DFT results

SevenNet-l3i5 (machine-learned potential) gives tetragonal Ti2SiC in P4/mmm a lowest optical-branch frequency at the BZ center (negative for an imaginary mode) of -196.2 cm⁻¹. PET-OMat-S (machine-learned potential) predicts that Nb2CrMn in Fm-3m (-2% uniaxial strain along [001]) has a volume of 14.6 Å3/atom. SCAN+rVV10 predicts that rhombohedral potassium hydrogen fluoride (KHF2) in R-3m has a volume of 16.5 Å3/atom. Experimentally, KHF2 (I4/mcm) has a volume of 13.68 Å³/atom (diffraction). HSE06 predicts that tetragonal LaMoNAs in P4/nmm has an electronic density of states near the Fermi level (within about 0.2 eV) of 0.450 states/eV per atom. PBEsol gives tetragonal GaAl4N2P3 in I-4m2 ((001)-plane biaxial strain: +1.6%) a lowest optical-branch frequency at the BZ center (negative for an imaginary mode) of 89.94 cm⁻¹. r2SCAN gives monoclinic CaBiS2Br in C2/m ((010)-plane biaxial strain: +3%) a strain energy per atom of 8.415 meV atom⁻¹ and a mean in-plane stress σ_∥ (positive = tensile) of 1.503 GPa. r2SCAN gives hexagonal ScAgO2 in P63/mmc (under 16 GPa) a relative change in volume ΔV/V_0 of -9.428 %. GFN1-xTB (tight binding) gives rhombohedral ordered In0.8Al0.2P in R3m a volume of 25.4 Å3/atom. HSE06 gives AlSc2Zr in P4/mmm an electronic density of states near the Fermi level (within about 0.2 eV) of 0.646 states/eV per atom and an average Fermi velocity of 3.813 10⁵ m/s. vdW-DF2 gives monoclinic MgCd2SeSTe in Cm a shear modulus (VRH average) of 14.17 GPa, a Young's modulus E in the Hill approximation of 37.85 GPa, a Hill-averaged Poisson ratio of 0.335, an aggregate compressional wave velocity V_P of 3.656 km s⁻¹ and a polycrystalline shear wave velocity of 1.820 km s⁻¹. PET-MAD-S 1.6 (machine-learned potential) predicts that orthorhombic HfNbW2C4 in Cmmm has a K_0 of 288 GPa. PET-OMAD-S (machine-learned potential) predicts that rhombohedral Lu2YAlO6 in R-3 (remark: without LO-TO splitting) has a highest-frequency Γ mode without LO–TO splitting of 618 cm⁻¹. SCAN predicts that cubic NaSrAs in F-43m has a volume of 31.0 Å3/atom. In the lab, NaSrAs (P-62m) shows a volume of 27.04 Å³/atom (diffraction). TPSSh predicts that MgZnO2 in P63mc has a calculated minimum direct band gap of 2.672 eV. Experimentally, MgZnO2 (alloy, P63mc) has a band gap of 4.5 eV (film). LDA gives trigonal YPd2AlGa2 in P-3m1 a calculated energy band gap of 0.00 eV. AM05 gives gallium(III) arsenide (GaAs) a calculated energy band gap of 0.45 eV. Experimentally, GaAs (F-43m) has a band gap of 1.42 eV (300 K, bulk).